Computed values

Q: What does GGA-PBEsol give for Ni (nickel)?
A: The mean density of states in a window of roughly ±0.2 eV centred on EF is 1.713 states/eV per atom, the average Fermi velocity is 2.796 10⁵ m/s, the electron spin polarization in an energy window around EF is -79.30 % and the largest local magnetic moment (spin contribution) is 0.684 Bohr magnetons.
As measured, it has an ordered moment of 0.6 μB (for Ni, reduced to saturation at 0 K).

Q: What does BLYP give for Ta substituting for Ti in Ba2TiRuO6 (Fm-3m) (1 in 4)?
A: The mean density of states in a window of roughly ±0.4 eV centred on EF is 0.322 states/eV per atom, the electron spin polarization in an energy window around EF is -53.10 %, the total magnetic moment per cell is 6.872 Bohr magnetons and the largest local magnetic moment (spin contribution) is 1.115 Bohr magnetons.

Q: What does LDA give for a Ge substitutional on Ga in monoclinic In3GaN4 (#8) (biaxially strained by +1.2% in the (001) plane ({10-11} in parent hexagonal indices), 1 out of 4 replaced) (remark: doubtful: it includes the strain energy of another functional's geometry)?
A: The substitution energy E_sub is 1.07 eV.

Q: What does HSE06@PBE give for rhombohedral MgZnTe2 (#160)?
A: The theoretical electronic band gap is 2.19 eV.

Q: What does GGA-PBE give for monoclinic ZrHf3O8 (#10)?
A: The theoretical largest gap near EF is 3.752 eV and the theoretical energy gap between occupied and unoccupied states is 3.752 eV.

Task: estimate the GGA-PBEsol result for the (100) surface plane of beta-NaFeO2-type zinc germanium nitride (film thickness 5.4 Å).
Answer: E_surf 1.56 J m⁻²

Task: estimate the r²SCAN result for the (11-20) surface plane of O3-sodium cobalt oxide (film thickness 7.2 Å).
Answer: nearest-neighbor distance averaged over all atoms 1.972 angstrom, separation of the film's two opposite outermost atomic planes 6.383 angstrom and minimum interatomic distance 1.822 angstrom

Q: What does r2SCAN+rVV10 give for an atomically thin sheet of γ-gallium selenide (#160) (4 layers thick) (remark: doubtful)?
A: The ionization energy is 5.51 eV.
In the lab, GaSe (phase not stated) shows an ionisation energy of 5.4 eV.

Task: estimate the GGA-PBEsol result for a neutral H interstitial in AgCu3O2 (R-3m) (24-atom cell, from the pure elements).
Answer: formation energy E_f 0.55 eV

Q: What does rev-vdW-DF2 give for a neutral B vacancy in BPS4 (I222) (under +2.4% of biaxial strain in the (001) plane, 36-atom cell)?
A: The mean radial shift ⟨Δr⟩ of the defect's first neighbours (negative if inward) is 0.188 angstrom and the largest host-atom relaxation distance is 0.227 angstrom.

Q: What does EAM (force field) give for the (001) surface of CoFe (Imma) (15.9 Å film)?
A: The E_surf is 1.77 J m⁻².

Q: What does GGA-PBE give for a neutral As vacancy in hexagonal Li3As (lithium arsenide) (#191) (periodic cell with 32 atoms)?
A: The mean radial shift ⟨Δr⟩ of the defect's first neighbours (negative if inward) is 0.041 angstrom and the largest host-atom relaxation distance is 0.063 angstrom.

Q: What does HSE03 give for the (100) surface plane of tetragonal ZrTiO4 (zirconium titanate) (#119) (film thickness 5.8 Å)?
A: The theoretical minimum direct band gap is 4.138 eV.
When bulk ZrTiO4 (alloy, Pbcn) is measured, the band gap is 3.65 eV (diffuse reflectance at room temperature).

Task: estimate the vdW-DF-C09 result for a Sb substitutional on Sn in monoclinic Na6ZnSn2 (#12) (x_Sb = 25%).
Answer: mean density of states in a window of roughly ±0.4 eV centred on EF 0.230 states/eV per atom

Q: What does PET-MAD-S 1.6 (machine-learned potential) give for tetragonal Ti2Ru2IrRhAl2 (#107)?
A: The formation enthalpy is -0.98 eV per atom.

Q: What does GGA-PBEsol give for triclinic HfGeSi2N4O2 (#1) (remark: doubtful: it includes the strain energy of another functional's geometry)?
A: The ΔH_mix relative to GeSiN2O (Cm) and HfSiN2O (Cm) is 30.69 meV per atom.

Task: estimate the r2SCAN+rVV10 result for the (010) surface plane of monoclinic Ga3AlN3P (#8) (film thickness 6.7 Å).
Answer: E_vac − E_CBM 3.56 eV

Task: estimate the GGA-PBE result for tetragonal WGeSi (#107).
Answer: mean density of states in a window of roughly ±0.2 eV centred on EF 0.177 states/eV per atom, average Fermi velocity 4.777 10⁵ m/s, Voigt–Reuss–Hill shear modulus 155.6 GPa, E_VRH 369.1 GPa, elastic stiffness c11 359.2 GPa and elastic stiffness c12 125.1 GPa

Q: What does PET-OMat-S+D3(BJ) (machine-learned potential) give for a Br substitutional on S (site 1 of 2) in monoclinic WSeS (tungsten sulfoselenide) (#12) (sublattice concentration 1/8)?
A: The substitution energy E_sub is 1.38 eV.

Q: What does MEAM (force field) give for the (11-20) surface plane of hexagonal NiCu (#187) (film thickness 8.6 Å)?
A: The E_surf is 1.61 J m⁻².

Task: estimate the r²SCAN result for SrPb2Al3Ge3H3 (R3).
Answer: formation enthalpy -0.11 eV per atom

Task: estimate the PET-MAD-S 1.6 (machine-learned potential) result for the (100) surface plane of tetragonal ThOS (thorium oxysulfide) (#129) (film thickness 5.9 Å).
Answer: E_surf 1.25 J m⁻²

Task: estimate the GGA-PBEsol result for tetragonal Th3Si2 (#127).
Answer: mean density of states in a window of roughly ±0.2 eV centred on EF 0.810 states/eV per atom

Q: What does GGA-PBEsol give for cubic CsKAgSbCl6 (#216) (remark: doubtful: it includes the strain energy of another functional's geometry)?
A: The ΔH_mix relative to Cs2AgSbCl6 (Fm-3m) and K2AgSbCl6 (Fm-3m) is 0.388 meV per atom.